Calculated properties

NaTa2C2F (P4/nmm), (001) surface | r2SCAN meta-GGA | surface formation energy: 0.31 J m-2
Ar(111) grown on K2S3(110) | r2SCAN+rVV10 with HSE06 band edges | barrier height for holes going from Ar to K2S3: -6.54 eV | barrier height for electrons going from K2S3 to Ar: 1.50 eV
L12 Ti3Al (Pm-3m) | DFT (PBEsol) | bulk modulus: 120 GPa [measured: Ti3Al (P63/mmc): bulk modulus = 113 GPa]
hexagonal titanium tungsten carbide (TiWC2) (P63/mmc), partner: Ni(001), face: (0 0 1) | a learned potential, on a structure that it relaxed and DFT didn't | work of adhesion to Ni(001) from a machine-learning potential (structure relaxed with the potential, not with DFT): 3.11 J m-2 | wetting ratio with the nickel (001) surface predicted by a machine-learning force field on a geometry optimised by that force field and not by DFT: 0.58 | ML-potential excess energy per unit area of the interface with Ni(001) (relaxed with the same potential only, not with DFT): 3.87 J m-2
hexagonal tantalum nitride (Ta3N) (P6322) | r2SCAN meta-GGA | calculated density: 15.68 g/cm3 | energy relative to competing phases: 51 meV atom⁻¹ | E_coh per atom: 7.89 eV per atom | N(EF): 0.70 per eV per atom
Fm-3m HoTe(100) on P63mc AlN(10-10) | r2SCAN+rVV10 | minimum interfacial distance: 2.24 Å | interface dipole: -0.0563 eV
PbTe(110) with a GaAs(110) overlayer | r2SCAN+rVV10 | separation work: 0.424 J m-2 | minimum interfacial distance: 2.64 Å | interface dipole: 0.507 eV
Fm-3m Cu(100) on Pnma SrZrO3(010) | r2SCAN+rVV10 (remark: this method failed a lab check: work of separation) | separation work: 1.33 J m-2
junction between Ga0.75In0.25As and In0.5Al0.5As0.0625P0.9375, strained to GaAs (001) | HSE06+SOC | barrier height for electrons going from Ga0.75In0.25As to In0.5Al0.5As0.0625P0.9375: 0.411 eV | barrier height for holes going from Ga0.75In0.25As to In0.5Al0.5As0.0625P0.9375: 0.814 eV | computed band gap Eg of Ga0.75In0.25As: 0.950 eV | computed band gap Eg of In0.5Al0.5As0.0625P0.9375: 2.18 eV
double-layer MoTe2 | r2SCAN+rVV10 (remark: this method failed a lab check: work of separation) | interfacial work of separation: 0.359 J m-2
cubic ZrO2(111) with a hexagonal GaN(10-10) overlayer | r2SCAN+rVV10 | separation work: 1.59 J m-2 | minimum interfacial distance: 1.93 Å | interface dipole: 0.266 eV
Pb2O3(10-1) with a TbAs(100) overlayer | r2SCAN+rVV10 | minimum interfacial distance: 1.85 Å | interface dipole: -1.37 eV
InAlO2 (R-3m) | r2SCAN meta-GGA | bulk modulus: 168 GPa
BaSnO3(100) with a Ti3AlN(100) overlayer, coincidence cell 3 | r2SCAN+rVV10 (remark: this method failed a lab check: work of separation) | separation work: 2.86 J m-2
4H SiC(0001)A with a Li2O(111) overlayer, coincidence cell 2 | r2SCAN+rVV10 | separation work: 2.49 J m-2 | minimum interfacial distance: 1.83 Å | interface dipole: -4.03 eV
P-3m1 BaMg2Bi2(10-11) on I-42d CuBS2(110) | r2SCAN+rVV10 | separation work: 0.454 J m-2 | minimum interfacial distance: 2.56 Å | interface dipole: -0.354 eV